Computed values

When Ag3Pd11Si6 [Pmc21, no. 26] (spin polarization neglected) is calculated with DFT-r2SCAN, the formation enthalpy is -0.54 eV/atom.

We ran DFT-r2SCAN on GaAuCaO4 [Pnna, no. 52] and found that its formation enthalpy is -1.79 eV/atom.

When In4Mg3Te9 [C2, no. 5] is calculated with DFT-HSE06, the computed direct band gap is 1.82 eV.

We ran DFT-r2SCAN on Ga3CuO6 [R-3, no. 148] and found that its computed VBM–CBM gap is 0.71 eV.

We ran the RPA on the volume (on r²SCAN's orbitals) on FeB-type ThSi and found that its V0 (RPA) is 24.19 Å³ per atom. Experiment gives it a volume of 24.08 Å³/atom (diffraction).

When PdNbS3 [Pm, no. 6] is calculated with r²SCAN+rVV10 (remark: the magnetic order is undecided), the largest atom-resolved magnetic moment is 0.44 μ_B, the saturation magnetic polarisation Js is 0.02 T, the absolute spin polarisation at the Fermi level is 12 % and the energy change from FM to the most stable non-FM ordering is -1 meV per magnetic atom.

When Ti7Mn8AlH2 [P4/mmm] is calculated with DFT-r2SCAN (remark: the magnetic order is undecided), the largest atom-resolved magnetic moment is 2.82 μ_B, the saturation magnetic polarisation Js is 0.56 T and the absolute spin polarisation at the Fermi level is 46 %.

When V3Nd2O10(001) surface [I4/mmm, no. 139] is calculated with DFT-r2SCAN, the WF is 7.03 eV.

When P4S10 [P63mc, no. 186] is calculated with r²SCAN+rVV10, the computed VBM–CBM gap is 2.73 eV.

When PaInO4 [C2/c, no. 15] is calculated with DFT-r2SCAN, the ρ is 8.96 g/cc and the cohesive energy Ec is 6.33 eV/atom.

We ran DFT-r2SCAN on AgFe2Ge [P3, no. 143] and found that its formation enthalpy is -0.01 eV/atom.

When ScBiTe3 [P21/m, no. 11] is calculated with DFT-r2SCAN, the formation enthalpy is -0.85 eV/atom.